First-principles data

Q: What does PET-MAD-S 1.6 (machine-learned potential) give for Nb4Ta2HfN7 in No. 8 (biaxially strained by +0.5% in the (001) plane)?
A: The volume is 11 Å³ per atom.

Task: estimate the r²SCAN result for Pd3PtGe2V2 in Pm.
Answer: net moment 0.4 μB per atom

Task: estimate the PBEsol result for CdPbS2 in No. 8.
Answer: hole mass (harmonic mean over directions) 0.978 m_e

Q: What does PBE give for AlInCu2O4 in No. 10 (biaxially strained by -1.6% in the (001) plane)?
A: The mean electron mass is 0.53 electron masses.

Task: estimate the PBEsol result for pyrochlore Ta2Cd2O7.
Answer: volume 13 Å³ per atom
As measured, it has a volume of 12.71 Å³/atom (diffraction).

Task: estimate the PET-OMat-S (machine-learned potential) result for Cd2MgSSe2 in No. 164.
Answer: elastic constant C44 32.91 GPa, Poisson's ratio (Hill average) 0.282, longitudinal speed of sound in a polycrystal 4.462 km/s, transverse speed of sound in a polycrystal 2.460 km/s and elastic Debye temperature 292.0 K

Task: estimate the PBEsol result for AlGa3In2As6 in No. 1 (remark: doubtful: it relaxed to a cell whose proportions differ from the given one's by over 8%).
Answer: hole mass (harmonic mean over directions) 0.054 m_e

Task: estimate the PBEsol result for PbHfSr2O6 in No. 225.
Answer: lowest optical phonon at the zone centre (negative if imaginary) -186.2 cm⁻¹

Task: estimate the PBEsol result for Pb3ZrNb2O9 in P4mm.
Answer: volume 14 Å³ per atom

Q: What does LDA give for ordered Zr0.5Ti0.5Si in No. 187?
A: The volume is 17 Å³ per atom.

Q: What does PBE give for CoAgCu2 in P4/mmm (at 2.5 GPa)?
A: The lattice constant a is 2.654 Å, the lattice constant c is 7.389 Å, the density is 9.380 g/cm³, the mean distance to the nearest neighbour is 2.548 Å, the shortest distance from Co to its first shell of neighbours is 2.512 Å and the longest distance from Co to its first shell of neighbours is 2.654 Å.

Task: estimate the PBE result for ordered W0.5Mo0.5 in No. 65.
Answer: volume 16 Å³ per atom

Q: What does PBEsol give for Sc4MnMgSe8 in No. 216?
A: The largest spin moment on one atom is 4.067 μB.

Q: What does PBEsol give for simple cubic As?
A: The bulk modulus is 91 GPa.
Measurements on As (R-3m) find a bulk modulus of 59 GPa.

Task: estimate the PBE result for Ba4Zn2AsPBi2 in No. 8 (biaxially strained by -1.5% in the (001) plane).
Answer: energy relative to the unstrained cell 3.399 meV/atom and mean in-plane stress, positive in tension -0.937 GPa

Task: estimate the PBEsol result for Bh-ordered PtCo (at 4 GPa).
Answer: net moment 1.1 μB per atom
Experiment gives PtCo (tetragonal, P4/mmm) at ambient pressure a saturation moment per atom of 1.18 μB.

Task: estimate the PBEsol result for CoFeO2 in No. 10 (-2.25% (100) biaxial strain, out-of-plane dimension fixed) (remark: doubtful: the average over energy may be far from the value at the Fermi level itself, and can even change the other way).
Answer: density of states within about 0.4 eV of the Fermi level 0.544 states/eV per atom

Q: What does PBE give for Ti5SnN8 in No. 166?
A: The mean electron mass is 0.48 electron masses.

Q: What does PBEsol give for wurtzite CdSe (uniaxially strained by -3% along [0001])?
A: The energy relative to the unstrained cell is 4.710 meV/atom and the uniaxial stress, positive in tension is -1.715 GPa.

Task: estimate the RPBE result for NbW in Pm-3m.
Answer: density of states within about 0.2 eV of the Fermi level 0.571 states/eV per atom and mean Fermi velocity 8.357 10⁵ m/s

Task: estimate the RPBE result for ceria (CeO2) (+3% shear, axes [110] and [001]).
Answer: energy relative to the unstrained cell 1.642 meV/atom and shear stress 1.231 GPa

Q: What does r2SCAN+rVV10 give for ordered Hf0.5Zr0.5O2 in No. 115?
A: The theoretical band gap is 4.8 eV.

Q: What does r²SCAN give for ZrTi3Si4 in Pm?
A: The lattice constant a is 5.085 Å, the lattice constant b is 3.675 Å, the lattice constant c is 6.653 Å, the density is 4.638 g/cm³, the mean distance to the nearest neighbour is 2.507 Å and the β of the conventional cell is 90.64 °.

Q: What does PBEsol give for 15R-SiC in No. 160?
A: The energy of formation is -0.3 eV per atom.
Experiment gives it a formation enthalpy of -65.6 kJ/mol, or -0.34 eV/atom (15R, 298 K).